Calculated properties

formula, space group, system, method, remark, result, expt.
tetragonal ScCoNiGe2, No. 119, -, OFR2, -, average DOS within approximately ±0.2 eV of the Fermi level 0.550 states/eV per atom; spin polarisation of the electronic states near the Fermi level 24.93 %; maximum local spin moment 0.756 μB, -
tetragonal PrMo2Si2C, No. 123, -, r2SCAN, -, average DOS within approximately ±0.2 eV of the Fermi level 0.463 states/eV per atom, -
cubic Nb6CoRh, No. 200, -, mTASK, -, average DOS within approximately ±0.2 eV of the Fermi level 0.626 states/eV per atom, -
2H-TaSe2, P63/mmc, -3% uniaxial strain along [11-20], r2SCAN+D3(BJ), -, mean atomic volume 21.9 Å^3/atom, unstrained TaSe2 (P63/mmc): volume 21.58 Å³/atom (diffraction)
tetragonal MnAu4Mg3, No. 139, "+2.25% biaxial strain in (001), no Poisson relaxation", MS-PBEl, -, average DOS within approximately ±0.2 eV of the Fermi level 0.323 states/eV per atom; spin polarisation of the electronic states near the Fermi level -12.07 %; maximum local spin moment 4.169 μB, -
monoclinic Sn2ReS3Se3, No. 8, -, OFR2, -, average DOS within approximately ±0.2 eV of the Fermi level 0.204 states/eV per atom, -
tetragonal TiSiO4 (titanium orthosilicate), No. 119, -, MACE-MPA-0 (machine-learned potential), -, bulk elastic modulus 207 GPa, -
cubic Sr2LuFeO6, No. 225, -, LAK, -, mean atomic volume 13.0 Å^3/atom, -
Ge2Si11C, Imm2, at 3 GPa, SCAN+rVV10, -, average DOS within approximately ±0.4 eV of the Fermi level 0.044 states/eV per atom, -
Mg2C3, Pnnm, at 12 GPa, HSE06, -, CBM effective mass 0.43 m0, -
monoclinic Bi2GaS4I, No. 12, at the lattice parameters of Bi2InS4I, BLYP, -, CBM effective mass 0.48 m0, -
rhombohedral Mg2NiGaO6, No. 146, (0001) plane strained biaxially by +0.5%, MACE-MPA-0 (machine-learned potential), -, elastic strain energy 0.396 meV atom⁻¹; mean in-plane normal stress in the tension-positive convention 1.262 GPa, -
orthorhombic ScBiO4, No. 65, "+1% biaxial strain in (010), no Poisson relaxation", evGW0@r2SCAN, -, calculated VBM–CBM gap 1.83 eV, -
Ti4PtGa, I422, +2.4% biaxial strain in the (110) plane, r2SCAN, -, strain perpendicular to the (110) plane -3.511 %, -
triclinic C3S8, No. 2, -, PET-OMat-S+D3(BJ) (machine-learned potential), -, mean atomic volume 19.8 Å^3/atom, volume 20.98 Å³/atom (diffraction)
tetragonal Ta2Mo5, No. 139, -, EAM (force field), -, mean atomic volume 16.2 Å^3/atom, -
TiCoSi, P-62m, "-4.5% biaxial strain in the (10-10) plane, other dimensions held", MACE-MPA-0 (machine-learned potential), -, elastic strain energy 83.49 meV atom⁻¹; mean in-plane normal stress in the tension-positive convention -26.10 GPa, -
tetragonal YFe2Al2, No. 139, antiferromagnetic order between adjacent (110) planes, r2SCAN-L, -, average DOS within approximately ±0.4 eV of the Fermi level 0.881 states/eV per atom; maximum local spin moment 1.384 μB, -
trigonal Au2TiF6, No. 162, -, PBEsol, -, CBM effective mass 0.76 m0, -
MgCdGe, F-43m, +1.5% uniaxial strain along [111], LDA, -, elastic strain energy 0.795 meV atom⁻¹; uniaxial stress σ (positive in tension) 0.967 GPa, -
HfNbCrN3, C2/m, -, HSE12s, not the ground state, average DOS within approximately ±0.4 eV of the Fermi level 0.216 states/eV per atom; spin polarisation of the electronic states near the Fermi level 13.84 %; maximum local spin moment 3.225 μB, -
trigonal ZnHfF6, No. 163, -, OFR2, -, calculated minimum direct band gap 6.169 eV, -
cubic Pb2CoNbO6, No. 225, -, HSE06, doubtful: it includes the strain energy of another functional's geometry, heat of formation -1.73 eV per atom, -
Cd4Mg3S6Se, R3m, -, PET-OMat-S+D3(BJ) (machine-learned potential), without LO-TO splitting, highest optical phonon frequency at Γ 378 cm⁻¹, -